Computed values

We ran PET-OMat-S (machine-learned potential) on Ti₂Cd (No. 139) (same cell size and shape as Ti₂Ir) (remark: without LO-TO splitting) and found that its highest optical phonon frequency at Γ is 318 cm-1.
When SrPtO₃ (No. 182) is calculated with r2SCAN+D3(BJ), the static k value is 9.2.
When ordered PbS₀.₅Se₀.₅ (No. 12) is calculated with WC (remark: doubtful: it includes the strain energy of another functional's geometry), the E_f is -0.53 eV atom⁻¹.
When ZnBr₃ (No. 5) is calculated with DFT (PBEsol) (remark: doubtful), the m_e* is 1.42 m_0.
When CdBe₅S₅Se (No. 156) is calculated with DFT (PBEsol), the static k value is 8.1.
When In2Ga3P4Sb (Cm) is calculated with PBEsol+D3(BJ) (remark: doubtful: it includes the strain energy of another functional's geometry), the E_f is -0.19 eV atom⁻¹.
We ran DFT (r2SCAN) on Ti₂RuSi₂ (No. 127) and found that its E_f is -0.84 eV atom⁻¹.
We ran DFT (r2SCAN) on TiNiSi₄ (No. 166) and found that its lattice parameter along the a axis is 3.655 angstrom, its lattice constant c is 22.71 angstrom, its density ρ is 4.149 g/cm3 and its average nearest-neighbor distance is 2.354 angstrom.
When LuNbO4 (P2/c) is calculated with DFT (PBEsol), the volume per atom is 11.6 Å³ per atom.
When Mn2YBiO6 (R3) is calculated with DFT (r2SCAN), the E_f is -2.32 eV atom⁻¹.
In experiments on AlN (P63mc), the band gap is 6.23 eV (wurtzite, direct). We ran hybrid DFT (HSE06) on AlN and found that its computed bandgap energy is 5.62 eV.
Experimentally, unstrained Sc2O2S (P63/mmc) has a volume of 13.43 Å³/atom (diffraction). We ran MACE-MPA-0+D3(BJ) (machine-learned potential) on Sc₂O₂S (No. 164) (+1.5% (0001) biaxial strain) and found that its volume per atom is 13.7 Å³ per atom.
When ordered CdI₀.₅Cl₂.₅ (No. 5) is calculated with DFT (PBEsol), the relative permittivity ε_r (electronic contribution, averaged over directions) is 3.012 and the zero-frequency electronic refractive index (directional average) is 1.735.
We ran DFT (LDA) on L12 TaRh₃ (under uniaxial strain of -2.4% in the [110] direction) (remark: without LO-TO splitting) and found that its highest optical phonon frequency at Γ is 260 cm-1.
When Pd₄AuIn (No. 12) is calculated with TM, the volume per atom is 15.8 Å³ per atom.
We ran BLYP on Al3InAs4 (P-43m) (at 6 GPa) and found that its static k value is 12.0.